Calculated properties

When Rh5Co (space group P4/mmm) is calculated with optB88-vdW, the magnetic moment per atom is 0.00 Bohr magnetons per atom.
We ran M08-SO on CoPb2I6 (space group #12) and found that its magnetic moment per atom is 0.33 Bohr magnetons per atom.
We ran optPBE-vdW on VRh (space group #221) and found that its magnetic moment per atom is 0.84 Bohr magnetons per atom.
We ran DFT-LDA on MoCo3 (space group #221) and found that its magnetic moment per atom is 0.00 Bohr magnetons per atom.
We ran AM05 on Zn3Y2Mn (space group #123) and found that its magnetic moment per atom is 0.51 Bohr magnetons per atom.
When AgMn2GaTe4 (space group #121) is calculated with HSE, the magnetic moment per atom is 0.00 Bohr magnetons per atom.
We ran PBEsol+SOC on PtCoSi (space group #216) (cell parameters taken from PtPdSi) and found that its magnetic moment per atom is 0.00 Bohr magnetons per atom.
We ran HSE on TaNi2Cu (space group #119) (cell parameters taken from ZrNi2Cu) and found that its magnetic moment per atom is 0.16 Bohr magnetons per atom.
When Fe2PtPd (space group #123) ((001) biaxial strain, ε = +2.4%) is calculated with HISS (remark: doubtful: it relaxed to a cell whose proportions differ from the given one's by over 8%), the magnetic moment per atom is 1.89 Bohr magnetons per atom.
We ran r2SCAN+rVV10 on FrOsF6 (space group #148) and found that its magnetic moment per atom is 0.38 Bohr magnetons per atom.
We ran r²SCAN on BaSrCaFeS6 (space group #216) and found that its magnetic moment per atom is 0.35 Bohr magnetons per atom.
We ran MS1 on Hf2VS2Se4 (space group #156) (cell parameters taken from Hf2ZrS2Se4) and found that its magnetic moment per atom is 0.11 Bohr magnetons per atom.
We ran HSE on CdCoCu4O6 (space group #25) (remark: not the ground state; doubtful) and found that its magnetic moment per atom is 0.08 Bohr magnetons per atom.
We ran DFT-LDA on MnCo2Sn3 (space group #65) (+2% biaxial strain in (100), no Poisson relaxation) and found that its magnetic moment per atom is 0.55 Bohr magnetons per atom.
We ran HSE06+D3(BJ) on SnVS4 (space group R3m) and found that its magnetic moment per atom is 0.17 Bohr magnetons per atom.
We ran SCAN+rVV10 on inverse Heusler Fe2CoSi and found that its magnetic moment per atom is 1.25 Bohr magnetons per atom. Measurements on it find a saturation moment per atom of 1.3 μB (polycrystal, 1.8 K, SQUID magnetometry).
We ran r2SCAN+D3(BJ) on β-TiBr3 (space group P63/mcm) (at 1 GPa) (remark: doubtful: the k-mesh, or the interpolation on it, may be too coarse) and found that its magnetic moment per atom is 0.04 Bohr magnetons per atom.
When YCrF6 (space group #148) ((0001) biaxial strain, ε = -1.5%) is calculated with GGA-PBEsol, the magnetic moment per atom is 0.38 Bohr magnetons per atom.
When Zr2Cu3Si (space group #166) is calculated with PBEsol+SOC (remark: doubtful: a missing or small moment may come from starting with too little spin, or none), the magnetic moment per atom is 0.00 Bohr magnetons per atom.
We ran PBEsol+U on Na2AuCoO4 (space group #6) and found that its magnetic moment per atom is 0.00 Bohr magnetons per atom.
When VWO5 (space group P4/n) is calculated with HSE06+D3(BJ), the magnetic moment per atom is 0.14 Bohr magnetons per atom.
When VS2 (space group #160) (-3.6% uniaxial strain parallel to [1-100]) is calculated with rVV10, the magnetic moment per atom is 0.28 Bohr magnetons per atom.
When CrCdAlF6 (space group P312) is calculated with r2SCAN+SOC, the magnetic moment per atom is 0.33 Bohr magnetons per atom.
We ran GGA-PBEsol on BaMn2Sb2 (space group #139) (remark: not the ground state) and found that its magnetic moment per atom is 1.42 Bohr magnetons per atom.